Within r²SCAN+rVV10, Au$_3$AgNi$_2$ [P4/mmm] is found to have a ΔE$_f$ of 0.07 eV atom⁻¹. Co$_2$Fe [C2/c] (uniaxial [010] strain of +2.4%, laterally clamped) was studied in SevenNet-0 (machine-learned potential) (remark: without LO-TO splitting), where its highest-frequency Γ mode without LO–TO splitting equals 247 1/cm. Within PET-OMAD-S (machine-learned potential), ZrAl2Si [I4/mmm] (remark: without LO-TO splitting) is found to have a highest-frequency Γ mode without LO–TO splitting of 332 1/cm. Within DFT (r2SCAN), MgCu$_4$Zn$_2$Ga [P4/mmm] is found to have a near-Fermi-level density of states (DOS, window half-width ≈ 0.2 eV) of 0.209 states/eV per atom. Within DFT (r2SCAN), BiCuO$_2$ [P6$_3$/mmc] is found to have a harmonic average of the effective mass of holes over crystal directions of 1.514 m0. Cd2Zn4SeS5 [P1] was studied in DFT-PBEsol (remark: without LO-TO splitting), where its highest-frequency Γ mode without LO–TO splitting equals 324 1/cm. Within DFT (LDA), tetragonal zircon bismuth vanadate [I4$_1$/amd] is found to have a ΔE$_f$ of -2.29 eV atom⁻¹. BaSrCuO$_2$Se [I4/mmm] ((001)-plane biaxial strain: +1%) was studied in hybrid DFT (HSE06), where its volume equals 19.3 Å3/atom. Within DFT (r2SCAN), CuPtF$_6$ [R$\bar{3}$] (uniaxial [0001] strain of +2%, laterally clamped) is found to have a frequency of the lowest Γ-point optical mode (negative values denote imaginary frequencies) of -1100 1/cm. Measurements on unstrained MnNiO3 (ilmenite, R-3) find a saturation moment per atom of 0.14 μB (approximate, per formula unit). Within r²SCAN+rVV10, ilmenite-type MnNiO$_3$ (under biaxial strain of -3% in the (0001) plane, other dimensions fixed) is found to have a net magnetic moment μ of 0.20 μ_B/atom. Ca$_4$Zn$_3$HgAs$_4$ [P1] was studied in DFT (r2SCAN), where its ΔE$_f$ equals -0.88 eV atom⁻¹. Within DFT (r2SCAN), ZnAl2O4 spinel [Fd-3m] (-1.5% uniaxial strain along [110]) is found to have a ΔE vs. the undeformed cell of 1.998 meV/atom and an applied uniaxial stress (σ > 0 for tension) of -4.551 GPa. Within DFT (LDA), Ca$_4$TeSIBr [P2/m] is found to have a near-Fermi-level density of states (DOS, window half-width ≈ 0.4 eV) of 0.450 states/eV per atom, a highest zone-center phonon frequency of the computed cell of 272.5 1/cm and a ΔE$_{mix}$ vs. P2/m Ca$_4$TeSI$_2$ and P2/m Ca$_4$TeSBr$_2$ of 17.12 meV/atom. Within HLE17, CaCdC$_2$N$_4$ [R$\bar{3}$m] (1/1 superlattice) is found to have a harmonic average of the effective mass of holes over crystal directions of 1.166 m0. Within DD-RSH-CAM, Cd$_3$ZnS$_4$ [R3m] is found to have a calculated minimum direct band gap of 2.904 eV. full-Heusler MnCo$_2$Al ((001)-plane biaxial strain: -0.8%) was studied in MACE-MPA-0 (machine-learned potential), where its ΔE vs. the undeformed cell equals 1.166 meV/atom and its ⟨σ$_∥$⟩ (tension positive) equals -1.974 GPa. Ti$_4$Al [I4/m] (using the Zr$_4$Al cell parameters) was studied in hybrid DFT (HSE06), where its near-Fermi-level density of states (DOS, window half-width ≈ 0.2 eV) equals 0.616 states/eV per atom, its spin polarisation of the electronic states near the Fermi level equals -11.10 % and its largest local spin magnetic moment μ$_{spin}$ equals 0.584 μB. Experiment gives unstrained Au5Sn (R32) a volume of 17.88 Å³/atom (diffraction). Au$_5$Sn [R32] (+1.5% [0001] uniaxial strain) was studied in DFT-PBEsol, where its volume equals 18.0 Å3/atom. Experimentally, ZrO2 (P42/nmc) has a band gap of 5.8 eV (tetragonal). tetragonal zirconia was studied in DFT (LDA), where its calculated energy band gap equals 3.95 eV. Mg$_4$S$_2$SeTe [Cm] was studied in hybrid DFT (HSE06), where its ΔE$_f$ equals -1.36 eV atom⁻¹. MgCd$_2$ZnSe$_4$ [P$\bar{4}$2m] was studied in GLLB-SC, where its harmonic average of the effective mass of holes over crystal directions equals 0.365 m0. Within DFT (r2SCAN), Pd$_2$ZnAl [P4/mmm] (using the Pd$_2$AuAl cell parameters) is found to have a room-temperature resistivity of 13.4 μΩ·cm. Within hybrid DFT (HSE06), ZrHf$_2$SSe$_5$ [P3m1] (-1.5% [11$\bar{2}$0] uniaxial strain) is found to have a calculated minimum direct band gap of 1.522 eV. MgCuIn [I4mm] was studied in rMS-RPBEl, where its ΔE$_f$ equals -0.03 eV atom⁻¹.